First-principles data

monoclinic PbGe3SSe3 (Cm, No. 8) was studied in LDA, where its formation energy from the elements equals -0.3 eV/atom.

Within HSE06, Ag2HgGeSe4 (I-42m) (remark: doubtful: it includes the strain energy of another functional's geometry) is found to have a formation energy from the elements of -0.3 eV/atom.

Within r2SCAN, BaAgAsTe3 (P21/m) is found to have an atomic volume of 32 Å^3/atom.

Within r2SCAN, hexagonal Mg4ZnNi3O8 (P-6m2, No. 187) is found to have an atomic volume of 11 Å^3/atom.

MnFeNi2 (P4/mmm) was studied in r2SCAN, where its electronic DOS in a window of about ±0.4 eV centered on the Fermi energy equals 0.682 states/eV per atom and its maximum site-projected spin moment equals 3.605 Bohr magnetons.

Measurements on WB (I41/amd) find a volume of 10.27 Å³/atom (diffraction). tetragonal WB was studied in PBEsol, where its atomic volume equals 10 Å^3/atom.

tetragonal NbNiGe (I4/mmm, No. 139) was studied in r2SCAN, where its formation energy from the elements equals -0.5 eV/atom.

Within HSEsol, CuAs3O8 (C2/m) is found to have a theoretical maximum bandgap in the neighbourhood of the Fermi energy of 0.986 eV and a theoretical HOMO-LUMO energy gap ΔE_HL of 0.986 eV.